| Compound | Symmetry | Case | measured | Functional | Remark | Theoretical bandgap energy [eV] |
|---|---|---|---|---|---|---|
| SnZnO₃ | C2/m | [001] axis strained uniaxially by +3% | unstrained SnZnO3 (R-3): optical gap = 3.7 eV (at an unstated temperature, by optical absorption) | PBE | - | 0.7 |
| Ru₃Sb₄ | C2/m | +2.25% strain along [010], no Poisson relaxation | - | PBE | - | 0.0 |
| Ta₂LiRbO₆ | Pmm2 | [100] axis strained uniaxially by +2% | - | HSE06@PBE | - | 3.9 |
| galena (PbS) | - | - | band gap = 0.4 eV (bulk) | LDA+SOC | doubtful: the gap is so narrow that the bands may be crossed or inverted | 0.1 |
| Cd₃Mg₃SeTe₅ | P3m1 | - | - | HSE06@PBE | - | 1.8 |
| 3R-AlCuO₂ | - | - | - | LDA | - | 2.0 |
| HgAg₂ | P6/mmm | - | - | PW91 | - | 0.0 |
| sphalerite-type CdSe | - | - | band gap = 1.7 eV (sphalerite, 300 K, direct) | PBE | - | 0.5 |
| Ga5PAs4 | R3m | +0.5% biaxial strain in the (0001) plane | GaP0.2As0.8 (alloy, F-43m): band gap = 1.67 eV (polycrystal, 1e+17 carriers per cm³, 300 K, direct, electroreflectance) | HSE03 | - | 1.3 |
| Al₃P₂As | P3m1 | [0001] axis strained uniaxially by -0.75% | - | MS2 | - | 1.7 |
| Ga₄Se₃S | P3m1 | (0001) plane strained biaxially by -1% | - | r2SCAN+D3(BJ) | - | 1.5 |
| CdSbSnCl | Pmmn | - | - | PBEsol | - | 0.0 |
| trigonal Ge₂Sb₂Te₅ | - | - | optical gap = 0.5 eV (hexagonal) | HSE06@PBE | - | 0.6 |
| GaCu₂ScO₄ | P3̄m1 | - | - | HSE06 | - | 2.5 |
| MgCd4S5 | I-4m2 | - | - | r2SCAN | - | 1.9 |
| CsBiO2 | C2/c | on the lattice of RbBiO2 | - | PBEsol0 | - | 3.9 |
| Sc6InN7 | Immm | -3% uniaxial strain along [010] | - | PBE | - | 0.2 |
| AlGaAsSb | R3m | - | - | revTPSS | - | 0.5 |
| TiZrSi₂ | P2₁/m | (100) biaxial strain, ε∥ = +3%, ε⊥ = 0 | - | WC | - | 0.0 |
| matlockite-type SrFBr | - | [110] axis strained uniaxially by -3% | - | GW (G0W0 from PBE) | - | 7.4 |
| BaPd2Sb2 | P4/mmm | -2% biaxial strain in the (001) plane | - | LDA | - | 0.0 |
| K₃As | Fm3̄m | (110) plane strained biaxially by -1% | - | LDA | - | 0.8 |
| GeSiO₃ | Amm2 | - | - | PBEsol0 | - | 4.6 |
| NbTaLi₂O₆ | R3 | (0001) biaxial strain, ε∥ = +2.4%, ε⊥ = 0 | - | HSE06 | - | 4.9 |